Calculated properties

revPBE+D3 run on USi2 [I41/amd] finished: volume = 17.1 Å³/atom; vs expt.: volume 18.14 Å³/atom (diffraction)